Simulation summary

PBEsol run on ferrous selenide, 2D sheet, in-plane ε_xx = ε_yy = -1.5% (remark: doubtful) finished: computed band gap = 0.00 eV
PBE run on PtCu3 in Pm-3m finished: V/N = 13.0 A^3/atom
PBE+D3 run on Al3As5Ga3P in P3m1, No. 156 (remark: doubtful: it includes the strain energy of another functional's geometry) finished: ΔH_f = -0.43 eV per atom
r²SCAN run on Cu2FeSnSe4 in I-42m, +0.5% biaxial strain in the (001) plane finished: net spin moment = 0.00 μ_B/atom
LDA run on BeS4Zn3 in P3m1, No. 156 finished: V/N = 17.4 A^3/atom
PET-OMat-S (machine-learned potential) run on hcp Al in P63/mmc, +0.5% biaxial strain in the (0001) plane (remark: without LO-TO splitting) finished: highest optical phonon frequency at Γ = 286 cm⁻¹
vdW-DF2 run on Hf2NTe in Pmm2, No. 25 finished: electronic DOS in a window of about ±0.2 eV centered on the Fermi energy = 0.504 states/eV per atom, Fermi-surface average of v_F = 3.275 10⁵ m/s
PBE+SOC run on cubic GeTe in Fm-3m finished: VRH Poisson's ratio = 0.176, longitudinal wave velocity of the polycrystalline aggregate = 4.103 km s⁻¹, transverse acoustic velocity v_T in polycrystalline form = 2.573 km s⁻¹, Debye temperature from elastic wave velocities = 280.2 K; vs expt.: GeTe (R3m): Poisson's ratio = 0.27 (resonant ultrasound spectroscopy at room temperature), Debye temperature = 166 K (calorimetric, from liquid-helium-range heat capacity); GeTe (rhombohedral, R3m): longitudinal speed of sound = 3.384 km/s (ceramic, 300 K, ultrasonic flaw detector), transverse speed of sound = 1.959 km/s (ceramic, 300 K, ultrasonic flaw detector)